First-principles data

PET-OMat-S (machine-learned potential) run on Rh3RuZr2Hf2 (space group Cm), superlattice, 2/2 stacking finished: bulk modulus B = 172 GPa
r2SCAN run on Y3PdZn2 (space group P4/mmm) finished: DOS within ~0.4 eV of EF = 0.618 states/eV per atom
r2SCAN run on Pb3SnSe4 (space group Pmm2) finished: density ρ = 7.511 g/cm3, average distance from each atom to its closest neighbor = 2.941 angstrom, lattice parameter a = 4.338 angstrom, lattice constant b = 8.676 angstrom, c-axis lattice parameter = 6.204 angstrom, average distance between Se and its 6 nearest neighbours = 3.082 angstrom
r2SCAN run on Ti3ScP2 (space group I4mm) finished: DOS within ~0.4 eV of EF = 0.741 states/eV per atom
HSE06 run on Pt4IrCoMn2 (space group P4/mmm), superlattice, 2/2 stacking (remark: not the ground state) finished: total magnetic moment per atom = 1.40 μB/atom
SevenNet-0 (machine-learned potential) run on Sn8CoMnOs2 (space group P422), superlattice, 1/1 stacking finished: volume = 20.0 Å3/atom
SCAN run on V2KCsN4 (space group F-43m) finished: CBM effective mass = 0.26 mₑ
LDA run on ZnMgC (space group P4/nmm), superlattice, 1/1 stacking (remark: doubtful: the cell is unstable against strain in DFT) finished: Hill-averaged shear modulus GH = 49.79 GPa, VRH-averaged elastic modulus E = 132.6 GPa, νH = 0.332
rev-vdW-DF2 run on zinc tin trioxide (ZnSnO3), atomically thin sheet, two monolayers stacked with a 180° twist, oxygen above deeper-lying oxygen finished: binding energy per unit area between the two layers = 0.260 J/m²
MACE-MPA-0 (machine-learned potential) run on CoFeRu4Sc6 (space group P4/mmm), superlattice, 1/1 stacking finished: volume = 16.3 Å3/atom
HSE06 run on Sc2TaNbN4 (space group R3m), 2 + 2 superlattice finished: computed E_gap = 0.41 eV
MN12-L run on Cu2HgSbS4 (space group I-42m) (remark: doubtful: the average over energy may be far from the value at the Fermi level itself, and can even change the other way) finished: DOS within ~0.4 eV of EF = 0.304 states/eV per atom
r²SCAN+D3(BJ) run on ZrTiTe4 (space group P2/m) finished: computed E_gap = 0.00 eV
MACE-MPA-0+D3(BJ) (machine-learned potential) run on RbAgCdSe2 (space group I-4m2) finished: volume = 27.0 Å3/atom
r2SCAN run on Bi2SnAl2 (space group I4/mmm) (remark: doubtful: it relaxed to a cell whose proportions differ from the given one's by over 8%) finished: computed E_gap = 0.00 eV
optB86b-vdW+SOC run on WNi4CoFe2 (space group P4/mmm), superlattice, 1/1 stacking finished: DOS within ~0.4 eV of EF = 0.957 states/eV per atom, maximum spin magnetic moment on a single atom = 2.578 Bohr magnetons, maximum magnitude of the site-projected orbital moment = 0.083 Bohr magnetons
rSCAN run on SnNi2Sb (space group Amm2) finished: DOS within ~0.4 eV of EF = 0.470 states/eV per atom
r2SCAN run on Zr2Fe7 (space group C2/m) finished: total magnetic moment per atom = 1.66 μB/atom
PBEsol run on Ca2Eu2As2O (space group I4/mmm), 1 + 1 superlattice finished: total magnetic moment per atom = 2.00 μB/atom
MACE-MPA-0 (machine-learned potential) run on hexagonal close-packed lutecium finished: volume = 29.1 Å3/atom [experiment: volume = 29.69 Å³/atom (diffraction)]
LDA run on Pb2Sb2O4ICl (space group Amm2) (remark: doubtful: it includes the strain energy of another functional's geometry) finished: formation energy per atom = -1.31 eV atom⁻¹
PBEsol run on CoFeLa4Ba2 (space group R3m), superlattice, 1/1 stacking finished: formation energy per atom = 0.07 eV atom⁻¹
LDA run on BiSnSe3 (space group P21/m) finished: DOS within ~0.4 eV of EF = 0.406 states/eV per atom
HSE06 run on WReTe4 (space group P-3m1), superlattice, 2/2 stacking finished: computed E_gap = 0.00 eV
r2SCAN run on Fe3Ge (space group Fm-3m) finished: DOS within ~0.4 eV of EF = 0.730 states/eV per atom, spin polarization near the Fermi level = -44.62 %, maximum spin magnetic moment on a single atom = 2.603 Bohr magnetons [experiment: Fe3Ge (Pm-3m): ordered moment = 2.2 μB (for Fe, magnetization and Mossbauer spectroscopy)]
HSE06 run on Ir5Pd5Ta2 (space group P2/c), superlattice, 2/2 stacking finished: computed E_gap = 0.00 eV
PBEsol run on PtCoLa (space group Imma) finished: volume = 20.2 Å3/atom
PBEsol run on VNbLaSi2C (space group P4/mmm), superlattice, 2/2 stacking finished: DOS within ~0.4 eV of EF = 0.597 states/eV per atom
r2SCAN run on Nb2Ti2C3 (space group C2/m) finished: lattice parameter a = 10.20 angstrom, lattice constant b = 3.118 angstrom, c-axis lattice parameter = 5.386 angstrom, density ρ = 6.247 g/cm3, average distance from each atom to its closest neighbor = 2.131 angstrom, conventional unit cell angle β = 99.57 degrees
HSE06 run on Na4SiGeO6 (space group Cm), superlattice, 1/1 stacking finished: computed E_gap = 5.18 eV
PBEsol run on NiCuO2 (space group Pmmm), superlattice, 1/1 stacking finished: volume = 10.2 Å3/atom
r2SCAN run on L12 Ni3Pt (space group Pm-3m) finished: volume = 11.9 Å3/atom